Computed values

formula  symmetry  case  functional  mean atomic volume [Å3/atom]  measured
Mg4Sc5Ni  P4/mmm, tetragonal  uniaxial strain ε = +2% along [001]  r²SCAN  22.0  -
cubic perovskite RbCaH3  -  +0.8% isotropic strain within the (001) plane  PBEsol+D3(BJ)  17.3  unstrained RbCaH3 (Pm-3m): volume 18.80 Å³/atom (diffraction)
C16H11IO  P1, triclinic  -  r2SCAN+D3(BJ)  10.9  -
Pb2CdH6  I4/mmm, tetragonal  -  GGA-PBEsol  12.0  -